BaBiBr [I4/mmm, #139]
functional: r2SCAN+rVV10
atomic volume: 34.9 Å³/atom

WMo₂Se₆ [P6̄m2, #187]
functional: hybrid DFT (HSE06)
calculated band-gap energy: 1.68 eV

Cs₂MgF₄ [I4/mmm, #139]
functional: DFT (r2SCAN)
net magnetic moment μ: 0.00 μB per atom

lithium metatitanate [Imm2, #44]
functional: hybrid DFT (HSE06)
E_form: -2.73 eV/atom
measured: Li2TiO3 (C2/c): formation enthalpy = -1671 kJ/mol (298.15 K, National Bureau of Standards selected value)

Ba₅Ga [P4/mmm, #123]
functional: DFT (r2SCAN)
calculated density: 3.80 g/cm^3
crystal binding energy relative to isolated atoms: 2.32 eV/atom
DOS at the Fermi level: 0.836 per eV per atom

NaZnF3 [Pnma]
functional: HSE06+D3
E_form: -2.68 eV/atom
measured: formation enthalpy = -1341 kJ/mol, or -2.779 eV/atom (powder, 298 K, quantitative DTA of the reaction NaF + ZnF2)

SrHg₃Ge [P4/mmm, #123]
functional: DFT (r2SCAN)
atomic volume: 25.8 Å³/atom

LaOs₂Ge₇ [Cmmm, #65]
functional: DFT (r2SCAN)
net magnetic moment μ: 0.00 μB per atom

Sr6Si2NH [I4/m]
functional: DFT (r2SCAN)
calculated density: 3.67 g/cm^3
signed distance to the hull of all other phases (positive above): 14 meV per atom
crystal binding energy relative to isolated atoms: 3.31 eV/atom

BaGe2As2 [P42mc]
functional: self-consistent phonons (a learned potential corrected by r2SCAN+rVV10, on DFT's structure as the potential relaxed it when warm)
SCPH phonon free energy at 600 K using a machine-learned potential corrected to r2SCAN: -185.2 meV per atom
V(600 K) from SCPH with an ML potential corrected to r²SCAN: 27.01 Å³/atom
anharmonicity measure σ at 600 K from SCPH with an r2SCAN+rVV10-corrected potential: 0.28

CdZnAs₄ [F222, #22]
functional: r2SCAN+rVV10
atomic volume: 22.9 Å³/atom

PmRu₂P₂ [I4/mmm, #139]
functional: PBEsol, quasi-harmonic to first order
orientationally averaged linear TEC α at T = 300 K (GGA-PBEsol): 9.3 ×10⁻⁶ K⁻¹
linear thermal expansivity α averaged from 300 K to 1000 K using the PBEsol functional: 10.0 ×10⁻⁶ K⁻¹
average Grüneisen parameter at 300 K (PBEsol): 1.78

Y₄Ni₂C₅ [Pmm2, #25]
functional: PBEsol, Reuss's bound at 300 K
PBEsol-calculated K_Reuss at 300 K: 136.3 GPa

RbLaO2 [R-3m], temperature: 300
functional: Boltzmann equation in PET-MAD, on a structure that the potential relaxed and DFT didn't
average phonon thermal conductivity at 300 K from Boltzmann transport with an ML potential: 3.44 W m⁻¹ K⁻¹
BTE-calculated κ_latt in the direction of easiest heat flow at 300 K (ML interatomic potential): 4.34 W m⁻¹ K⁻¹
min. principal κ_L (300 K, BTE, MLIP): 1.66 W m⁻¹ K⁻¹
anisotropy factor κ_lat(max)/κ_lat(min) at T = 300 K from the BTE with MLIP force constants: 2.62
directionally averaged lattice thermal conductivity κ_L of the isotopically pure crystal at 300 K from the phonon BTE with an ML potential: 3.45 W m⁻¹ K⁻¹
mean frequency-normalised phonon linewidth at 300 K from MLIP-based Boltzmann transport: 3.8 %

Li₃Pd₄Pb [P4/mmm, #123]
functional: DFT (r2SCAN)
r2SCAN square-wire resistivity ρ (w = 8 nm, T = 300 K): 13.1 μΩ cm

hexagonal magnesium diboride
functional: DFT (PBEsol)
resistivity ρ at 300 K: 5.8 μΩ cm
measured: resistivity = 9.6 μΩ cm (polycrystal, 300 K)

Na3Cu4Se4 [P2/m]
functional: DFT (PBEsol)
atomic volume: 19.4 Å³/atom

tin(II) monofluorophosphate [P3̄, #147]
functional: r2SCAN+rVV10
calculated density: 3.44 g/cm^3
signed distance to the hull of all other phases (positive above): 73 meV per atom
crystal binding energy relative to isolated atoms: 4.94 eV/atom

Heusler LuNi2Sn [Fm-3m]
functional: PBEsol, Reuss's bound at 300 K
PBEsol-calculated K_Reuss at 300 K: 126.7 GPa

Bi₂Sb₄Te₃ [P3̄m1, #164], spin-restricted
functional: DFT (r2SCAN)
calculated density: 6.95 g/cm^3
crystal binding energy relative to isolated atoms: 2.53 eV/atom
DOS at the Fermi level: 0.049 per eV per atom

samarium niobate [C2/c, #15]
functional: DFT (r2SCAN)
remark: without LO-TO splitting
highest-frequency Γ mode without LO–TO splitting: 811 cm^-1
measured: highest zone-centre phonon = 808.7 cm⁻¹ (polycrystal, Raman)

Zr₄P₃Cl₂ [P3̄m1, #164]
functional: rev-vdW-DF2
calculated density: 4.87 g/cm^3
DOS at the Fermi level: 0.40 per eV per atom

NF3 [P63mc]
functional: rev-vdW-DF2
E_form: -0.53 eV/atom

Ni₃In₂Se₂ [R3̄m, #166], compare: mixture
functional: RPBE
volume calculated with the RPBE functional: 18.38 Å³/atom
formation energy computed using the RPBE functional: -0.266 eV/atom